DFT results

formula	symmetry	system	observed	method	remark	result
monoclinic Na$_4$CdZnSn$_2$	C2/m	-	-	MACE-MPA-0 (machine-learned potential)	-	lowest zone-center optical phonon frequency (negative if imaginary) 44.07 cm^-1
Pb4SSe3	Cmmm	-	-	DFT (PBEsol)	-	formation energy from the elements -0.54 eV per atom
rhombohedral TiMoRuCo$_3$	R3m	-	-	RPA@r2SCAN	doubtful: it includes the strain energy of another functional's geometry	formation energy from the elements 0.01 eV per atom
orthorhombic VO$_2$	Fmm2	-	VO2 (P21/c): volume 9.79 Å³/atom (diffraction)	DFT-LDA	doubtful: the cell isn't fully relaxed	volume per atom 9.8 Å^3/atom
Ti8Pb	I4/mmm	-	-	r2SCAN meta-GGA	-	volume per atom 18.0 Å^3/atom
monoclinic GeOTe	P2$_1$/m	-	-	rev-vdW-DF2	-	average distance from the O site to its 3 nearest neighbors 2.002 angstrom
rhombohedral Sc$_3$Ru$_4$Sb	R-3m	-	-	vdW-DF	-	density of states N(E) averaged over approximately E$_F$ ± 0.2 eV 0.632 states/eV per atom
hexagonal WMo$_3$Se$_8$	P-6m2	-	-	DFT-LDA	-	average electron effective mass 0.55 mₑ
rhombohedral NaYbO$_2$	R-3m	-	a = 3.351, c = 16.523 Å (single crystal, 296 K, single-crystal X-ray diffraction)	HSE06 hybrid DFT	-	unit-cell parameter a 3.316 angstrom; lattice parameter c 16.48 angstrom; density ρ 7.236 g/cm³; average nearest-neighbor distance 2.296 angstrom
Ir5Ni	Pm	at 4 GPa	-	DFT (PBEsol)	-	density ρ 20.96 g/cm³; average nearest-neighbor distance 2.628 angstrom
hexagonal NbCoSn	P-62m	-	-	PET-OMat-S (machine-learned potential)	-	C44 81.17 GPa; ν$_{VRH}$ 0.382; polycrystalline P-wave velocity 4.878 km/s; shear sound speed (polycrystalline) 2.134 km/s; Debye temperature Θ$_D$ from the average sound velocity 281.4 K
monoclinic C$_{20}$H$_{14}$N$_2$S$_6$	P2$_1$/c	at 4.5 GPa	-	rVV10	without LO-TO splitting	highest phonon wavenumber at q = 0 (without LO–TO splitting) 3141 cm^-1
orthorhombic Y$_5$P$_4$S	Immm	-	-	HSE06 hybrid DFT	-	calculated energy gap 0.00 eV
trigonal Cu$_2$SnS$_3$	P-3m1	-	-	WC	-	density of states N(E) averaged over approximately E$_F$ ± 0.2 eV 0.561 states/eV per atom
orthorhombic Cr$_4$C$_3$O	Cmmm	-	-	r2SCAN meta-GGA	-	density ρ 5.863 g/cm³; average nearest-neighbor distance 2.065 angstrom; unit-cell parameter a 5.904 angstrom; lattice parameter b 8.474 angstrom; lattice parameter c 2.944 angstrom; average distance from the Cr site to its 6 nearest neighbors 2.096 angstrom
ZnCdO4	P21/c	-	-	SevenNet-l3i5 (machine-learned potential)	-	formation energy from the elements -0.61 eV per atom